DFT results

compound; symmetry; case; theory; remark; result; experiment
ordered Sr₀.₅Ca₀.₅RhO; Pmmm; 2 + 2 superlattice; DFT-PBEsol; -; enthalpy of formation -1.3 eV/atom; -
Ti₃Zr₃CN₂; P31m; 1 + 1 superlattice; DFT-HSE06; -; "electronic DOS in a window of about ±0.4 eV centered on the Fermi energy 0.463 states/eV per atom; near-EF spin polarization 3.73 %; maximum atom-resolved spin moment 0.230 μ_B"; -
CaIrO3-type magnesium metasilicate; -; -; HSE06+BSE; -; 589 nm refractive index with excitonic contributions included 1.848; MgSiO3 (phase not stated): refractive index = 1.65 (at 589 nm)
AgPdRhHf; Pmmm; -; SOGGA; -; "reflectance at 589 nm 59.29 %; index of refraction at 589 nm 5.781; Im(ñ) at 589 nm 3.289; index of refraction at 193 nm 1.242; Im(ñ) at 193 nm 2.046"; -
Al₄WCrTi₄; P4/m; -; OFR2; -; "electronic DOS in a window of about ±0.4 eV centered on the Fermi energy 0.697 states/eV per atom; near-EF spin polarization -16.26 %; maximum atom-resolved spin moment 3.213 μ_B"; -
RhMnAu₂S₄; P2; 1 + 1 superlattice; PBEsol+SOC; -; "electronic DOS in a window of about ±0.4 eV centered on the Fermi energy 0.418 states/eV per atom; maximum atom-resolved spin moment 2.011 μ_B; largest magnitude of the atomic orbital moment μL 0.015 μ_B"; -
Sn₂NiAuCu; P3m1; -; LAK; -; electronic DOS in a window of about ±0.4 eV centered on the Fermi energy 0.317 states/eV per atom; -
Pt₂Ta; Cmcm; -; DFT-r2SCAN; -; enthalpy of formation -0.8 eV/atom; -
PbLiNaGeBr₃Cl₃; R3; 1 + 1 superlattice; DFT-PBEsol; -; cell volume per atom 27 Å³/atom; -
Mn4FeCoGe2; P-4m2; 2 + 2 superlattice; DFT-PBEsol; doubtful; magnetization M 0.6 Bohr magnetons per atom; -
ScSbIn₂O₆; R3; 2 + 2 superlattice; DFT-HSE06; -; enthalpy of formation -2.0 eV/atom; -
NbNiPd; Pmmm; 1 + 1 superlattice; PBEsol+DMFT; -; "maximum dynamically screened moment of a d shell in the paramagnetic state 0.143 μ_B; largest equal-time local magnetic moment of any d shell 1.758 μ_B; quasiparticle mass enhancement factor m*/mb 1.281"; -
FeWTa₂; P4/mmm; -; EAM (force field); -; bulk modulus B 184 GPa; -
YScAu2Cd2; P4/mmm; 3 + 3 superlattice; PET-OMat-S (machine-learned potential); -; enthalpy of formation -0.5 eV/atom; -
tin(IV) oxide; P4₂/nmc; -; DFT-r2SCAN; -; cell volume per atom 11 Å³/atom; SnO2 (P42/mnm): volume = 11.92 Å³/atom (diffraction)
PdCoLa₂Ge₄Si₂; P4mm; 1 + 1 superlattice; PET-OMat-S (machine-learned potential); -; bulk modulus B 95 GPa; -
ZrSrAs₂; P6₃/mmc; -; SevenNet-0 (machine-learned potential); -; "stiffness matrix element C44 33.03 GPa; maximum phonon frequency at Γ (simulation cell) 202.8 1/cm; ν_VRH 0.313; longitudinal wave velocity of the polycrystalline aggregate 4.133 km s⁻¹; isotropic aggregate VS 2.158 km s⁻¹; Debye temperature from elastic constants 244.8 K"; -
TaHfS₂Se₂; Cm; -; r²SCAN+rVV10; -; enthalpy of formation -1.4 eV/atom; -
Al₂IrCoBe₈; P4̄m2; 1 + 1 superlattice; DFT-HSE06; -; enthalpy of formation -0.5 eV/atom; -
ordered Ba₀.₅Sr₀.₅PbBr; R3m; 1 + 1 superlattice; SevenNet-l3i5 (machine-learned potential); -; enthalpy of formation -1.3 eV/atom; -
ordered Mg₀.₅Zn₁.₅CoSn₀.₅Si₀.₅; P3m1; 1 + 1 superlattice; TM; doubtful: it includes the strain energy of another functional's geometry; enthalpy of formation -0.1 eV/atom; -
ordered Na₂Si₀.₅Ge₀.₅O₃; Cm; 2 + 2 superlattice; DFT-HSE06; doubtful; directional harmonic mean hole mass ⟨1/mh*⟩⁻¹ 5.047 m_e; -
ordered Ba₀.₅Ca₀.₅S₀.₅Te₀.₅; P2₁/m; -; DFT-PBEsol; -; directional harmonic mean hole mass ⟨1/mh*⟩⁻¹ 0.423 m_e; -
CuPtAl3; P2/c; 2 + 2 superlattice; DFT-PBEsol; -; "shear modulus (VRH average) 76.06 GPa; Hill Young's modulus EH 192.6 GPa; ν_VRH 0.266; longitudinal wave velocity of the polycrystalline aggregate 5.691 km s⁻¹; isotropic aggregate VS 3.213 km s⁻¹; Debye temperature from elastic constants 428.6 K"; -
SrCaVO3; P2/c; 2 + 2 superlattice; DFT-HSE06; not the ground state; maximum atom-resolved spin moment 2.410 μ_B; -
SnCdPb₂Se₄; P2/m; -; DFT-r2SCAN; -; average distance between Se and its 6 nearest neighbours 3.010 Å; -
Sn₃Ni₂; P3̄m1; -; SG4; doubtful: it relaxed to a cell whose proportions differ from the given one's by over 8%; electronic DOS in a window of about ±0.4 eV centered on the Fermi energy 0.550 states/eV per atom; -
PbS2; I4/mcm; -; N12-SX; -; computed electronic band gap 0.7 eV; -
Cu5Pt5InPb; Pmmm; 1 + 1 superlattice; DFT-r2SCAN; -; electronic DOS in a window of about ±0.4 eV centered on the Fermi energy 0.310 states/eV per atom; -
gallium orthovanadate; I4̄; -; DFT-PBEsol; -; bulk modulus B 9 GPa; -
RuNbO₄; Pmn2₁; 2 + 2 superlattice; DFT-r2SCAN; -; cell volume per atom 11 Å³/atom; -
Ni₄RhTi; F4̄3m; -; WC; -; cell volume per atom 12 Å³/atom; -